{"compound": "Ag6AuPd", "space_group": "No. 123", "system": "[001] axis strained uniaxially by -2%", "method": "r2SCAN", "N(E) within ~0.2 eV of EF [states/eV per atom]": 0.219, "strain energy per atom [meV per atom]": 0.761, "σ_uniaxial (tensile > 0) [GPa]": -0.853}
{"compound": "Zr2PtNiSi4", "space_group": "Pm", "system": "on the lattice of Ti2PtNiSi4", "method": "PBE", "N(E) within ~0.2 eV of EF [states/eV per atom]": 0.288}
{"compound": "LiInSe", "space_group": "No. 123", "method": "PBE", "N(E) within ~0.2 eV of EF [states/eV per atom]": 0.364, "Voigt–Reuss–Hill shear modulus [GPa]": 11.97, "Young's modulus E in the Hill approximation [GPa]": 30.82, "single-crystal elastic constant C11 [GPa]": 48.20, "single-crystal elastic constant C12 [GPa]": 13.49, "single-crystal elastic constant C13 [GPa]": -1.07}
{"compound": "VMoTe4", "space_group": "No. 187", "system": "+0.75% biaxial strain parallel to (0001)", "method": "rev-vdW-DF2", "N(E) within ~0.2 eV of EF [states/eV per atom]": 0.300, "spin polarization near the Fermi level [%]": -33.41, "max. atomic spin moment ms [Bohr magnetons]": 0.860, "strain energy per atom [meV per atom]": 1.132, "average in-plane normal stress (+ tensile, − compressive) [GPa]": 0.927}
{"compound": "Mo2LiNaO4", "space_group": "No. 12", "method": "PBEsol", "remark": "doubtful", "N(E) within ~0.2 eV of EF [states/eV per atom]": 0.113}
{"compound": "Hf3Pt", "space_group": "P63/mmc", "system": "at 2.5 GPa", "method": "LDA", "N(E) within ~0.2 eV of EF [states/eV per atom]": 1.022}
{"compound": "Ga2InAsSb2", "space_group": "I-4m2", "method": "PBE", "remark": "doubtful: the k-mesh, or the interpolation on it, may be too coarse", "N(E) within ~0.2 eV of EF [states/eV per atom]": 0.379}
{"compound": "CoFeMo4B4", "space_group": "No. 83", "system": "+2% biaxial strain parallel to (110)", "method": "PBE", "N(E) within ~0.2 eV of EF [states/eV per atom]": 0.590, "spin polarization near the Fermi level [%]": -15.98, "max. atomic spin moment ms [Bohr magnetons]": 1.869, "strain energy per atom [meV per atom]": 13.91, "average in-plane normal stress (+ tensile, − compressive) [GPa]": 10.63}
{"compound": "Sn2NiCu2Ag3", "space_group": "No. 38", "system": "-0.75% biaxial strain parallel to (010)", "method": "PBEsol", "N(E) within ~0.2 eV of EF [states/eV per atom]": 0.412, "strain energy per atom [meV per atom]": 0.789, "average in-plane normal stress (+ tensile, − compressive) [GPa]": -1.007}
{"compound": "Sn2VS6", "space_group": "No. 164", "method": "r2SCAN+rVV10", "N(E) within ~0.2 eV of EF [states/eV per atom]": 0.286, "spin polarization near the Fermi level [%]": 94.94, "max. atomic spin moment ms [Bohr magnetons]": 1.388}
{"compound": "FeLaO3", "space_group": "No. 167", "system": "at p = 3 GPa", "method": "LDA", "N(E) within ~0.2 eV of EF [states/eV per atom]": 0.467, "spin polarization near the Fermi level [%]": -64.45, "max. atomic spin moment ms [Bohr magnetons]": 2.800, "expt.": "FeLaO3 (orthorhombic perovskite, Pnma) at ambient pressure: ordered moment = 4.6 μB (for Fe)"}
{"compound": "NiYC2", "space_group": "No. 38", "system": "-3% biaxial strain parallel to (001)", "method": "PBEsol", "N(E) within ~0.2 eV of EF [states/eV per atom]": 0.368, "mean Fermi velocity ⟨vF⟩ [10⁵ m/s]": 3.286, "strain energy per atom [meV per atom]": 21.04, "average in-plane normal stress (+ tensile, − compressive) [GPa]": -9.796}